Simulation summary

formula	space group	system	experiment	theory	result
matlockite-type BaFCl	-	-	a = 4.394 Å (PbFCl type), density = 4.51 g/cm³ (tetragonal, 291 K)	r2SCAN	lattice constant a 4.400 Å; lattice constant c 7.229 Å; density 4.551 g/cm³; mean distance to the nearest neighbour 2.839 Å; shortest distance from Cl to its first shell of neighbours 3.219 Å; longest distance from Cl to its first shell of neighbours 3.356 Å
Y$_{3}$Ge$_{6}$N$_{11}$	P4bm	biaxially strained by +1% in the (001) plane	-	PBEsol	lattice constant a 10.33 Å; lattice constant c 5.090 Å; density 5.233 g/cm³; mean distance to the nearest neighbour 1.904 Å; shortest distance from N to its first shell of neighbours 1.784 Å; longest distance from N to its first shell of neighbours 1.870 Å
MoReS$_{4}$	-	sheet, uniaxial strain of -0.5% in the sheet plane, transverse to the shortest primitive vector	-	PBE	lattice constant a 3.145 Å; lattice constant b 5.535 Å; mean distance to the nearest neighbour 2.396 Å; height between the outermost atoms 3.274 Å; shortest distance from S to its first shell of neighbours 2.380 Å; longest distance from S to its first shell of neighbours 2.460 Å
kesterite-type Cu$_{2}$ZnSnS$_{4}$	-	biaxially strained by +2% in the (001) plane	unstrained Cu2ZnSnS4 (I-4): a = 5.425, c = 10.867 Å (powder X-ray diffraction); unstrained Cu2ZnSnS4 (kesterite, I-4): density = 4.6 g/cm³ (X-ray density from cell and atomic weights, approximate)	r2SCAN	lattice constant a 5.521 Å; lattice constant c 10.55 Å; density 4.538 g/cm³; mean distance to the nearest neighbour 2.335 Å; shortest distance from Sn to its first shell of neighbours 2.446 Å; longest distance from Sn to its first shell of neighbours 2.446 Å
InGa$_{2}$Al$_{2}$Sb$_{5}$	Imm2	biaxially strained by -2% in the (100) plane	-	PBEsol	lattice constant a 4.459 Å; lattice constant b 4.313 Å; lattice constant c 30.41 Å; density 5.206 g/cm³; mean distance to the nearest neighbour 2.648 Å; shortest distance from Sb to its first shell of neighbours 2.631 Å
ZnAuAlO4	R3m	at 16 GPa	-	PBEsol	lattice constant a 3.243 Å; lattice constant c 24.26 Å; density 7.967 g/cm³; mean distance to the nearest neighbour 1.904 Å; shortest distance from O to its first shell of neighbours 1.836 Å; longest distance from O to its first shell of neighbours 2.095 Å
HfWTi$_{2}$O$_{8}$	P$\bar{4}$m2	biaxially strained by +2% in the (110) plane	-	PBE	lattice constant a 3.923 Å; lattice constant c 9.992 Å; density 6.332 g/cm³; mean distance to the nearest neighbour 1.988 Å; shortest distance from Hf to its first shell of neighbours 2.036 Å; longest distance from Hf to its first shell of neighbours 2.151 Å
thortveitite-type Cd$_{2}$As$_{2}$O$_{7}$	C2/m	-3.6% strain applied along the [001] axis	Cd2As2O7 (C2/m): a = 6.945, b = 9.037, c = 4.853 Å (X-ray diffraction, on the paper's own axes)	PBEsol	lattice constant a 7.055 Å; lattice constant b 9.275 Å; lattice constant c 4.729 Å; density 5.332 g/cm³; mean distance to the nearest neighbour 1.798 Å; shortest distance from Cd to its first shell of neighbours 2.236 Å
ordered Zn$_{0.5}$Cd$_{0.5}$	Pm$\bar{3}$m	P = 1 GPa	-	PBE	lattice constant a 3.374 Å; density 7.686 g/cm³; mean distance to the nearest neighbour 2.922 Å
Zn$_{2}$GeSe$_{3}$	P3m1	-	-	rev-vdW-DF2	lattice constant a 4.027 Å; lattice constant c 10.98 Å; density 4.740 g/cm³; mean distance to the nearest neighbour 2.503 Å
ordered Zr$_{0.5}$Hf$_{0.5}$O$_{2}$	P$\bar{4}$m2	-	-	PBE	lattice constant a 3.605 Å; lattice constant c 5.255 Å; density 8.113 g/cm³; mean distance to the nearest neighbour 2.072 Å
Ge3Si	P3m1	-1.2% biaxial strain in the (0001) plane	-	PBEsol	lattice constant a 3.913 Å; lattice constant c 13.11 Å; density 4.700 g/cm³; mean distance to the nearest neighbour 2.409 Å; shortest distance from Si to its first shell of neighbours 2.399 Å; longest distance from Si to its first shell of neighbours 2.419 Å
YScAlN$_{3}$	P3m1	-	-	PBEsol	lattice constant a 3.180 Å; lattice constant c 7.701 Å; density 4.996 g/cm³; mean distance to the nearest neighbour 2.209 Å; shortest distance from Al to its first shell of neighbours 2.141 Å; longest distance from Al to its first shell of neighbours 2.156 Å
Sc$_{2}$GaIn$_{3}$N$_{6}$	Cm	-	-	PBEsol	lattice constant a 14.02 Å; lattice constant b 3.223 Å; lattice constant c 6.374 Å; density 6.980 g/cm³; mean distance to the nearest neighbour 2.206 Å; β of the conventional cell 103.6 °
ordered Hf$_{0.75}$Zr$_{0.25}$O$_{2}$	I$\bar{4}$2m	+2% strain applied along the [001] axis	-	PBEsol	lattice constant a 5.025 Å; lattice constant c 10.49 Å; density 9.461 g/cm³; mean distance to the nearest neighbour 2.050 Å; shortest distance from Hf to its first shell of neighbours 2.045 Å; longest distance from Hf to its first shell of neighbours 2.051 Å
Cs2Sb2Co2O7	C2/m	-	-	PBE+U	lattice constant a 10.19 Å; lattice constant b 6.007 Å; lattice constant c 9.138 Å; β of the conventional cell 93.30 °
Fe$_{2}$Co$_{3}$Ni$_{3}$	P4mm	biaxially strained by -1.5% in the (001) plane	-	PBEsol	lattice constant a 3.435 Å; lattice constant c 7.087 Å; density 9.227 g/cm³; mean distance to the nearest neighbour 2.429 Å; shortest distance from Ni to its first shell of neighbours 2.429 Å; longest distance from Ni to its first shell of neighbours 2.484 Å
Sr$_{2}$FeGe$_{2}$O$_{7}$	P$\bar{4}$2$_{1}$m	-	-	PBE+U	lattice constant a 8.373 Å; lattice constant c 5.370 Å
AuBiO$_{2}$	P3m1	-	-	PBEsol	lattice constant a 3.989 Å; lattice constant c 5.027 Å; density 10.50 g/cm³; mean distance to the nearest neighbour 2.221 Å
RuOS	Pmn2$_{1}$	biaxially strained by +1.6% in the (001) plane	-	PBEsol	lattice constant a 3.372 Å; lattice constant b 5.277 Å; lattice constant c 4.097 Å; density 6.795 g/cm³; mean distance to the nearest neighbour 1.884 Å; shortest distance from Ru to its first shell of neighbours 2.183 Å
Ba2SnTiO6	Fm-3m	-	-	PBE	lattice constant a 8.198 Å; density 6.478 g/cm³; mean distance to the nearest neighbour 2.187 Å; shortest distance from Ti to its first shell of neighbours 1.996 Å; longest distance from Ti to its first shell of neighbours 1.996 Å
MgZn$_{7}$S$_{6}$Se$_{2}$	P3m1	biaxially strained by -1.5% in the (0001) plane	-	r2SCAN	lattice constant a 3.822 Å; lattice constant c 25.63 Å; density 4.261 g/cm³; mean distance to the nearest neighbour 2.342 Å; shortest distance from Zn to its first shell of neighbours 2.319 Å; longest distance from Zn to its first shell of neighbours 2.445 Å
cubic Cs$_{3}$Sb	-	P = 1.5 GPa	Cs3Sb (Fm-3m) at ambient pressure: a = 9.128 Å (powder); Cs3Sb (cubic, Fm-3m) at ambient pressure: density = 4.4 g/cm³	PBEsol	lattice constant a 8.749 Å; density 5.162 g/cm³; mean distance to the nearest neighbour 3.788 Å; shortest distance from Cs to its first shell of neighbours 3.788 Å; longest distance from Cs to its first shell of neighbours 3.788 Å; change in volume -9.466 %
ordered Sn$_{0.5}$Ge$_{0.5}$Se	R$\bar{3}$m	biaxially strained by -1.5% in the (11$\bar{2}$0) plane	-	PBE	lattice constant a 4.098 Å; lattice constant c 20.03 Å; density 5.901 g/cm³; mean distance to the nearest neighbour 2.850 Å; shortest distance from Ge to its first shell of neighbours 2.815 Å; longest distance from Ge to its first shell of neighbours 2.854 Å